At the DFT-r2SCAN level, AgAlSiSe4 [I-4] (+2% uniaxial strain along [001]) shows a volume of 24.8 Å³/atom.
At the DFT-HSE06 level, HgZnSe2 [I-42d] shows a volume of 26.1 Å³/atom.
In experiments on SnPt3 (Pm-3m), the volume is 16.00 Å³/atom (diffraction). According to DFT-PBEsol, L12 SnPt$_3$ [Pm$\bar{3}$m] has a volume of 16.1 Å³/atom.
When Ni2P (P-62m) at ambient pressure is measured, the volume is 11.17 Å³/atom (diffraction). According to DFT-r2SCAN, Ni2P [I4/mcm] (at 8 GPa) has a volume of 10.8 Å³/atom.
According to r²SCAN+SOC, AuPd$_2$ [I4/mmm] has a volume of 15.7 Å³/atom.
At the DFT-HSE06 level, Nb3Ta2Mo [Amm2] shows a volume of 17.4 Å³/atom.
At the AM05 level, antiperovskite SnSr$_3$O [Pm$\bar{3}$m] shows a volume of 26.8 Å³/atom.
According to r²SCAN+rVV10, MnPb$_2$O$_3$ [Immm] (remark: not the ground state) has a volume of 15.3 Å³/atom.
At the DFT-r2SCAN level, KNaCu2Se2 [P-3m1] shows a volume of 21.8 Å³/atom.
According to rev-vdW-DF2, Ge$_2$BiGaTe$_5$ [Cm] has a volume of 32.4 Å³/atom.
According to DFT-r2SCAN, Ga$_2$B$_3$As$_3$Sb$_2$ [Imm2] has a volume of 18.9 Å³/atom.
At the SOGGA level, WRe$_2$V$_3$P$_6$ [P$\bar{3}$1m] shows a volume of 13.2 Å³/atom.
According to HSE06+D3, HgSbO$_2$I [P2$_1$/m] has a volume of 24.0 Å³/atom.
According to DFT-r2SCAN, Rb$_2$TiBr$_6$ (rubidium hexabromotitanate(IV)) [I4/m] has a volume of 32.7 Å³/atom.
According to r²SCAN+D3(BJ)+SOC, Sn$_4$Cu [Ccce] has a volume of 23.4 Å³/atom.
According to PET-MAD-S 1.6 (machine-learned potential), SrBa$_2$SO$_6$ [Fm$\bar{3}$m] (at 1.5 GPa) has a volume of 13.5 Å³/atom.
At the HISS+SOC level, TaP (tantalum phosphide) [I4$_1$md] shows a volume of 15.4 Å³/atom.
According to DFT (LDA), CBrN [Pmmn] (at 4 GPa) has a volume of 15.6 Å³/atom.
According to DFT-HSE06, CaMg$_3$ [Pm$\bar{3}$m] has a volume of 27.3 Å³/atom.
At the DFT (LDA) level, CdHg3ZnS5 [R3m] (at 1 GPa) shows a volume of 23.1 Å³/atom.
According to SCAN+rVV10, Ca4ZnAl [P4/mmm] has a volume of 30.4 Å³/atom.
At the DFT-HSE06 level, Al$_5$P$_2$As$_2$Sb [R3m] (at 1.5 GPa) shows a volume of 22.7 Å³/atom.
According to PBEsol+D3(BJ), ZnLi$_2$Cl$_2$Br$_2$ [Cmmm] has a volume of 19.3 Å³/atom.
At the DFT-r2SCAN level, In$_2$CuAgSe$_3$S [P1] shows a volume of 25.3 Å³/atom.
According to vdW-DF2, CuYSTe [R$\bar{3}$m] has a volume of 26.0 Å³/atom.
At the LAK level, CrVMoTiC$_2$ [P4mm] shows a volume of 11.5 Å³/atom.
According to PBEsol+U, TiCa$_4$SiO$_8$ [Cmmm] has a volume of 11.4 Å³/atom.
At the DFT (LDA) level, Sr3ZnO [Pm-3m] shows a volume of 25.5 Å³/atom.
Experiment gives unstrained MoGe2 (Pnma) a volume of 15.65 Å³/atom (diffraction). At the DFT-HSE06 level, β-molybdenum digermanide [I4/mmm] (-2.4% uniaxial strain along [100]) shows a volume of 14.6 Å³/atom.
According to AM05, Nb$_2$Ta$_3$HfC$_6$ [P3m1] has a volume of 11.1 Å³/atom.
At the DFT (LDA) level, InScSb$_2$Se$_6$ [Pm] shows a volume of 25.2 Å³/atom.
At the PET-OMat-S+D3(BJ) (machine-learned potential) level, CrAs$_2$ (chromium diarsenide) [P$\bar{6}$m2] shows a volume of 16.6 Å³/atom.